DFT results

Q: What does HSE06 give for BiBO₃ (space group P2₁/c, no. 14)?
A: The unit-cell parameter a is 6.631 angstrom, the unit-cell parameter b is 5.069 angstrom and the length of lattice vector c is 8.418 angstrom.
In the lab, it shows a = 6.585, b = 5.027, c = 8.349 Å (experimental cell quoted from Z. Naturforsch. B 59, on the paper's own axes).

Q: What does PBEsol+SOC give for the (100) facet of yttrium iron germanide (YFeGe) (space group I4/mmm, no. 139) (t_film = 4.0 Å)?
A: The surface formation energy is 1.71 J/m^2.

Task: estimate the PBEsol result for Ti_{Cr} in tantalum chromium boride (Ta₂CrB₂) (space group P4/mbm, no. 127) (site fraction 1/6).
Answer: electronic DOS in a window of about ±0.4 eV centered on the Fermi energy 0.317 states/eV per atom

Task: estimate the PBEsol result for the (112̄0) facet of magnesium yttrium aluminum germanide (MgYAlGe₂) (space group P3m1, no. 156) (t_film = 8.5 Å).
Answer: E_vac − E_VBM 3.77 eV

Task: estimate the r2SCAN result for the (001) surface of VAu8 (space group I4/mmm) (4.0 Å film) (remark: not the ground state).
Answer: WF 5.07 eV

Q: What does PBEsol give for Te_{Si} in spinel Mg₂SiO₄ (site fraction 1/8)?
A: The calculated largest eigenvalue gap in the neighborhood of the Fermi level is 3.153 eV and the calculated HOMO-LUMO energy gap ΔEHL is 3.153 eV.
In the lab, undoped Mg2SiO4 (forsterite, Pnma) shows a band gap of 8.8 eV.

Q: What does AM05 give for neutral V_{F} (site 1 of 2) in LiH₂AsOF₆ (space group Imma, no. 74) (44-atom simulation cell)?
A: The net spin magnetization integrated over the cell is 1 μ_B.

Task: estimate the r2SCAN+SOC result for neutral V_{Se} in a sheet of ordered LaSe₀.₅S₀.₅Te₂ (32-atom simulation cell).
Answer: electronic DOS in a window of about ±0.4 eV centered on the Fermi energy 0.234 states/eV per atom

Q: What does PBEsol give for stannite-type Zn₂CuGaS₄?
A: The C33 is 113.1 GPa, the C44 is 50.09 GPa, the Poisson's ratio (Hill) is 0.310, the longitudinal wave speed cL in a polycrystal is 5.502 km/s, the polycrystalline transverse sound velocity is 2.888 km/s and the Debye temperature ΘD from the average sound velocity is 361.9 K.

Q: What does WC give for neutral Bi_{Sr} in strontium bismuth oxide (Sr₂Bi₂O₅) (space group P2₁/c, no. 14) (36 atoms per supercell, pure elements as reference) (remark: doubtful: it includes the strain energy of another functional's geometry)?
A: The ΔEf is 5.27 eV.

Task: estimate the HSE12s result for the Nb-Pd-Au compound Nb₉Pd₂₅Au₂ (space group C2, no. 5) (dopants far apart) (remark: doubtful: it includes the strain energy of another functional's geometry).
Answer: defect pairing energy (negative when pairing is favourable) 0.080 eV

Q: What does HSE06 give for the (100) facet of La-Pt-Ga compound LaPtGa₃ (space group I4mm, no. 107) (t_film = 10.8 Å)?
A: The WF is 4.03 eV.

Q: What does PBEsol give for neutral V_{Ir} in barium iridium manganese oxide (Ba₂IrMnO₆) (space group Fm3̄m, no. 225) (40-atom simulation cell) (remark: doubtful)?
A: The largest on-site spin moment is 2.849 μ_B.

Q: What does PBEsol give for lithium cadmium gallium telluride (LiCd₂GaTe₄) (space group I4̄2m, no. 121)?
A: The atomic volume is 31.7 A^3/atom.

Q: What does PBEsol give for Pd_{Cu} in YCuOSe (space group P4/nmm, no. 129) (site fraction 1/8)?
A: The calculated largest eigenvalue gap in the neighborhood of the Fermi level is 1.133 eV and the calculated HOMO-LUMO energy gap ΔEHL is 0.000 eV.
When undoped YCuOSe (P4/nmm) is measured, the optical gap is 2.58 eV (polycrystal, bulk).

Task: estimate the SCAN+rVV10 result for Fe_{Cu} in Sr-Cu-Sn compound SrCu₄Sn (space group F4̄3m, no. 216) (site fraction 1/16).
Answer: net spin magnetization integrated over the cell 3 μ_B and largest on-site spin moment 2.875 μ_B